ordered BaLaCuSe1.5S1.5 in Pm, monoclinic, 1:1 superlattice
functional: r2SCAN
mean atomic volume: 27.9 Å3/atom

Ca1 Se3 Sn2 in P-3m1, trigonal
functional: PET-MAD-S 1.6 (machine-learned potential)
C44: 41.66 GPa
VRH Poisson's ratio: 0.267
v_L (polycrystal): 4.141 km s⁻¹
speed of sound (shear waves, polycrystal): 2.335 km s⁻¹
elastic-constant Debye temperature T_D: 256.9 K

Sc4CoZnAlGa in R3m, 1 + 1 superlattice
functional: BEEF-vdW
DOS within ~0.4 eV of E_F: 0.561 states/eV per atom
DOS spin polarization near E_F: 8.60 %
maximum spin magnetic moment on a single atom: 1.107 μB

Pb1 Pd1 Pt1 Yb1 in P4/mmm, tetragonal, 2:2 superlattice
functional: r2SCAN
remark: doubtful: two programs disagree under PBEsol
DOS within ~0.4 eV of E_F: 0.415 states/eV per atom

Hg4SrBiAs in R3m, 1 + 1 superlattice
functional: PET-OMAD-S (machine-learned potential)
mean atomic volume: 26.5 Å3/atom

MgPb2SnSe2S2 in P21/m, 2 + 2 superlattice
functional: HSE06
calculated bandgap: 0.87 eV

Nb3 Ru2 V3 in Amm2, orthorhombic, 1:1 superlattice
functional: OFR2
DOS within ~0.4 eV of E_F: 0.732 states/eV per atom

Al2SbAs in P-421m, 2 + 2 superlattice
functional: EV93
directionally averaged hole effective mass (harmonic mean): 0.331 m_e
median optical excitation energy: 4.168 eV

Pb2SeS in P4/mmm, 1 + 1 superlattice
functional: r2SCAN
mean atomic volume: 28.1 Å3/atom

Ni3Sn in P63/mmc
functional: PBEsol
R at 589 nm: 60.24 %
index of refraction at 589 nm: 2.277
extinction coefficient k at 589 nm: 3.488
index of refraction at 193 nm: 1.700
extinction coefficient k at 193 nm: 1.998

Al1 Re2 V2 W1 in Imm2, orthorhombic, 1:1 superlattice
functional: rMS-RPBEl
DOS within ~0.4 eV of E_F: 0.604 states/eV per atom

1T-niobium disulfide
functional: HSE06+D3(BJ)
mean atomic volume: 17.7 Å3/atom

Co1 Ge2 Ir2 Pd1 Si2 in P1, triclinic, 2:2 superlattice
functional: r2SCAN
average distance between Si and its 6 nearest neighbours: 2.421 angstrom

Al4 Co4 Ga1 Ge1 in P-3m1, trigonal, 1:1 superlattice
functional: rMGGAC
DOS within ~0.4 eV of E_F: 0.695 states/eV per atom

ordered CaMgTa0.5Nb0.5N3 in C2, monoclinic, 1:1 superlattice
functional: MS-B86bl
electron effective mass: 0.59 m_e

Mg2Ag2AsP in P4mm, 1 + 1 superlattice
functional: r2SCAN+D3(BJ)
mean atomic volume: 17.9 Å3/atom

Fe1 Ru2 Sc3 in Cmmm, orthorhombic
functional: PET-OMat-S (machine-learned potential)
VRH shear modulus G: 38.63 GPa
E_Hill: 102.4 GPa
maximum zone-centre phonon frequency ω_max of the modelled cell: 250.7 cm-1
VRH Poisson's ratio: 0.325
v_L (polycrystal): 4.751 km s⁻¹
speed of sound (shear waves, polycrystal): 2.418 km s⁻¹

Ge1 O4 Ti1 in P2_1, monoclinic, 2:2 superlattice
functional: LDA
calculated bandgap: 3.82 eV

γ′-TiCo3
functional: SOGGA
DOS within ~0.4 eV of E_F: 1.250 states/eV per atom
DOS spin polarization near E_F: -42.68 %
maximum spin magnetic moment on a single atom: 0.933 μB

Au2 Li1 in Fd-3m, cubic
functional: rSCAN
DOS within ~0.4 eV of E_F: 0.260 states/eV per atom

ordered Na2Si0.5Ge0.5O3 in Cm, monoclinic, 2:2 superlattice
functional: evGW0@r2SCAN
calculated bandgap: 6.65 eV

Ir3 V1 in Pm-3m, cubic
functional: r2SCAN
mean atomic volume: 13.8 Å3/atom
experimental value: volume 13.85 Å³/atom (diffraction)

Mn2Fe4SiGe in P4/mmm, 1 + 1 superlattice
functional: PET-OMat-S (machine-learned potential)
bulk modulus K: 164 GPa

Si3 Y1 in Cmcm, orthorhombic
functional: r2SCAN
DOS within ~0.4 eV of E_F: 0.321 states/eV per atom